## AgCrO₂ (space group C2/m), +1.5% biaxial strain in the (010) plane
PBEsol results
unit-cell parameter a: 5.058 Å
cell parameter along the b axis: 2.934 Å
cell length c: 6.528 Å
calculated density: 6.783 g/cm³
⟨dNN⟩: 2.015 Å
smallest first-neighbour distance of chromium: 1.976 Å
expt.: unstrained AgCrO2 (R-3m): density 6850 kg/m³

## TiZrO₄ (space group Pmmn), on the lattice of HfZrO4
LDA results
⟨dNN⟩: 2.000 Å
average Ti-site bond length (8 nearest neighbors): 2.175 Å

## hexagonal WO₃ (space group P6/mmm), -1% biaxial strain in the (10-10) plane
PBE results
theoretical band gap: 0.7 eV
expt.: WO3 (hexagonal, P6/mmm): optical gap 3.17 eV (nanostructure, hydrothermal nanosheet film grown with 20% ethanol, UV-Vis Tauc plot)

## zinc-blende SiC, -1.2% uniaxial strain along [001]
PBEsol results
remark: without LO-TO splitting
highest optical phonon frequency at Γ: 792 1/cm
expt.: unstrained SiC (3C (zinc blende), F-43m): highest zone-centre phonon 797.5 cm⁻¹ (292 K, FTIR reflectance)

## CuSeO₄ (space group Cmcm)
r2SCAN results
maximum local spin moment: 0.722 Bohr magnetons
expt.: CuSeO4 (Pnma): ordered moment 0.9 μB (for Cu, 7.2 K)

## SnH₄ (space group Pban)
PBE+D3(BJ) results
remark: doubtful
unit-cell parameter a: 4.440 Å
cell parameter along the b axis: 8.199 Å
cell length c: 4.374 Å

## 2H-Ge
PBEsol results
frequency of the lowest Γ-point optical mode (negative values denote imaginary frequencies): 48.46 1/cm

## Sc₃InN₄ (space group Cmmm), -1.2% biaxial strain in the (001) plane
LDA results
atomic volume: 11 Å^3/atom

## LaRu₂Ge₂ (space group I4/mmm)
PBE results
DOS within ~0.2 eV of EF: 0.476 states/eV per atom

## Sc4GeAlC2 (space group P-6m2), -1.5% uniaxial strain along [0001]
r2SCAN results
DOS within ~0.2 eV of EF: 0.324 states/eV per atom

## S₂MoO₉ (space group Cmmm)
MS2 results
remark: doubtful: it includes the strain energy of another functional's geometry
enthalpy of formation: -0.7 eV/atom

## Ca₂ZrSnO₆ (space group I4/m)
SevenNet-0 (machine-learned potential) results
remark: without LO-TO splitting
highest optical phonon frequency at Γ: 774 1/cm